DFT results

K$_{2}$Cu(SO$_{4}$)$_{2}$·6H$_{2}$O in P2$_{1}$/c
functional: r2SCAN+U+rVV10
K$_{0}$: 32 GPa

Cu7 Rh1 in Fm$\bar{3}$m
functional: DFT-r2SCAN
K$_{0}$: 176 GPa

Rb2NaAsF6 in Fm-3m
functional: DFT-r2SCAN
K$_{0}$: 44 GPa

C$_{6}$H$_{10}$S in C2/c
functional: r2SCAN+D4
K$_{0}$: 8 GPa

P1 Se4 Th5 in I4/mmm
functional: DFT-r2SCAN
K$_{0}$: 107 GPa

Mg2 O3 V1 in Immm
functional: r2SCAN+U+rVV10
K$_{0}$: 177 GPa

Cs2 I6 Sn1 in Fm$\bar{3}$m
functional: r2SCAN+rVV10
K$_{0}$: 14 GPa

Mn2 Se4 Ti1 in Cm
functional: DFT-r2SCAN
K$_{0}$: 52 GPa

Ir3Te8 in R-3
functional: r2SCAN+rVV10
K$_{0}$: 80 GPa

Be4 Cd1 Te5 in I$\bar{4}$m2
functional: r2SCAN+rVV10
K$_{0}$: 57 GPa

Cu3Ga3SiSe8 in P-4
functional: DFT-r2SCAN
K$_{0}$: 58 GPa

Rb1 S3 Sn1 in P$\bar{1}$
functional: r2SCAN+rVV10
K$_{0}$: 21 GPa

coesite (SiO$_{2}$)
functional: DFT-r2SCAN
K$_{0}$: 105 GPa
measured: bulk modulus 96 GPa (coesite, single crystal, isothermal, static compression)

Ga1 La2 Ni1 in P2$_{1}$/m
functional: r2SCAN+rVV10
K$_{0}$: 59 GPa

Ti3MoGa2 in Cmmm
functional: DFT-r2SCAN
K$_{0}$: 149 GPa

Ga1 In1 O4 Zn1 in R3m
functional: DFT-r2SCAN
K$_{0}$: 181 GPa

Cd2 Cu1 Ga1 Te4 in I$\bar{4}$
functional: DFT-r2SCAN
K$_{0}$: 47 GPa

ZrNiH in Cmcm
functional: DFT-r2SCAN
K$_{0}$: 150 GPa

alpha-Si$_{3}$N$_{4}$
functional: DFT-r2SCAN
K$_{0}$: 240 GPa
measured: bulk modulus 228.5 GPa (powder, 295 K, X-ray diffraction under static compression to 48 GPa)

Gd1 Ni2 P2 in I4/mmm
functional: DFT-r2SCAN
K$_{0}$: 152 GPa

ZnSn(BO3)2 in R-3
functional: DFT-r2SCAN
K$_{0}$: 170 GPa

LiSb3O4Cl2 in Amm2
functional: DFT-r2SCAN
K$_{0}$: 57 GPa

In1 O4 V1 in Cmcm
functional: r2SCAN+rVV10
K$_{0}$: 88 GPa
measured: bulk modulus 69 GPa (CrVO4-type)

Cu3 Mn1 Pt4 in R$\bar{3}$m
functional: DFT-r2SCAN
K$_{0}$: 207 GPa

ordered TiGe$_{0.5}$Si$_{0.5}$ in P2$_{1}$/m
functional: DFT-r2SCAN
K$_{0}$: 145 GPa

ordered BeTe$_{0.75}$Se$_{0.25}$ in P$\bar{4}$m2
functional: r2SCAN+rVV10
K$_{0}$: 65 GPa

Sr2Fe2Si2C in C2/m
functional: DFT-r2SCAN
K$_{0}$: 53 GPa

Sr(OH)$_{2}$·H$_{2}$O in Pmc2$_{1}$
functional: r2SCAN+rVV10
K$_{0}$: 53 GPa

As1 Na1 Sr1 in P$\bar{6}$2m
functional: r2SCAN+rVV10
K$_{0}$: 39 GPa

C1 Si7 in P$\bar{4}$3m
functional: DFT-r2SCAN
K$_{0}$: 113 GPa

Co1 Cr1 O4 in Cmcm
functional: r2SCAN+U
K$_{0}$: 79 GPa

Ni3 P1 in Pm$\bar{3}$m
functional: DFT-r2SCAN
K$_{0}$: 205 GPa
measured: Ni3 P1 (schreibersite, I-4): bulk modulus 195 GPa (298 K, isothermal, 3rd-order Birch-Murnaghan fit, powder and single-crystal data combined, synchrotron XRD compression)